Calculated properties

We ran r2SCAN+rVV10 on SrHf₂O₄F₂ (space group Immm, no. 71) and found that its computed band gap is 4.97 eV. When Ba₂CuO₄ (space group I4/mmm, no. 139) is calculated with r2SCAN+rVV10, the net magnetic moment is 0.00 μB per atom. We ran r2SCAN on L12 Pt₃Pb (space group Pm3̄m, no. 221) and found that its density is 19.19 g/cm³, its energy above competing phases is 35 meV/atom, its cohesive energy is 5.08 eV/atom and its states at Fermi level is 0.29 per eV per atom. When Sr2TaVO6 (space group C2/m) is calculated with PBE, the largest atomic moment is 1.28 μB, the magnetisation is 0.00 T, the size of the spin polarisation at Fermi level is 0.0 % and the lead of parallel spins over the best other order is -38 meV per magnetic atom. When BeF₂ (space group C2/c, no. 15) is calculated with r2SCAN, the density is 2.41 g/cm³, the energy above competing phases is -2037 meV/atom and the cohesive energy is 5.35 eV/atom. When BeF2 (amorphous, glass) is measured, the density is 1.99 g/cm³. When BeF2 (phase not stated) is measured, the cohesive energy is 359.4 kcal/mol (experimental atomization energy per formula unit). We ran G0W0 from r2SCAN, before the exciton on Rb₂CaMgH₆ (space group Fm3̄m, no. 225) and found that its computed band gap by G0W0, before the exciton is 6.08 eV. When half-Heusler MnNiSb (space group F4̄3m, no. 216) is calculated with r2SCAN, the density is 7.65 g/cm³, the cohesive energy is 3.86 eV/atom and the states at Fermi level is 0.292 per eV per atom. Experimentally, it has a density of 7530 kg/m³ (C1_b half-Heusler). We ran r2SCAN on URhPdGaGe (space group P4/nmm) and found that its largest atomic moment is 2.53 μB, its magnetisation is 0.00 T, its size of the spin polarisation at Fermi level is 0.0 % and its lead of parallel spins over the best other order is -94 meV per magnetic atom. We ran r2SCAN on CsRuF₃ (space group Pm3̄m, no. 221) and found that its computed band gap is 0.43 eV. We ran r2SCAN+rVV10 on CdI2-type CoI₂ and found that its net magnetic moment is 0.00 μB per atom. We ran r2SCAN+D4 on stibnite-type BiSbSe₃ and found that its formation energy is -0.35 eV per atom. When Fe₂TiO₅ (space group P1̄, no. 2) is calculated with r2SCAN+U, the formation energy is -2.28 eV per atom. Experimentally, Fe2TiO5 (pseudobrookite, Cmcm) has a formation enthalpy of -1753.5 kJ/mol, or -2.2717 eV/atom (298 K). We ran r2SCAN on Sr₃OsO₆ (space group P2₁/c, no. 14) and found that its mass that the first step gives off as O2 is 8.7 %. We ran r2SCAN on tetragonal BaC₂ (space group I4/mmm, no. 139) and found that its volume is 23.1 Å³ per atom. When CuInGaO₄ (space group R3m, no. 160) is calculated with r2SCAN (remark: the magnetic order is undecided), the largest atomic moment is 0.69 μB, the magnetisation is 0.15 T, the size of the spin polarisation at Fermi level is 92 % and the lead of parallel spins over the best other order is 1 meV per magnetic atom. When Sr₂AsI (space group R3̄m, no. 166) (gap: own, wavelength: 450, thickness: 500) is calculated with r2SCAN with independent particles and r2SCAN's gap, the spread of the onset of absorption between polarisations is 0.15 eV, the absorption coefficient at 450 nm is 16.88 per μm, the limiting solar efficiency of a film 500 nm thick is 21.0 % and the electronic permittivity by independent particles is 5.71. We ran r2SCAN on Lu₅Os₇Ge₆ (space group Amm2, no. 38) and found that its volume is 16.8 Å³ per atom. We ran PBE on CeMn₂Si₂ (space group I4/mmm, no. 139) and found that its net magnetic moment is 0.00 μB per atom. We ran r2SCANh on CsAuO2 (space group Immm) and found that its net magnetic moment is 0.00 μB per atom. When Ag2TaNbO6 (space group R3) is calculated with r2SCANh, the computed least direct gap is 3.28 eV, the density is 8.02 g/cm³ and the energy above competing phases is 8 meV/atom. We ran r2SCAN on Mg₂RhH₅ (space group P4/nmm, no. 129) and found that its density is 3.65 g/cm³, its energy above competing phases is -41 meV/atom and its cohesive energy is 2.95 eV/atom. We ran r2SCAN on CdZn9 (space group P-6m2) and found that its shear modulus is 28 GPa and its Young's modulus is 73 GPa. When BaCu₃InS₄ (space group Ama2, no. 40) is calculated with HSE06, the computed band gap is 2.03 eV. In experiments on it, the band gap is 2.02 eV (UV-vis diffuse reflectance). When Mg₂HgF₆ (space group Pnma, no. 62) is calculated with r2SCAN, the net magnetic moment is 0.00 μB per atom.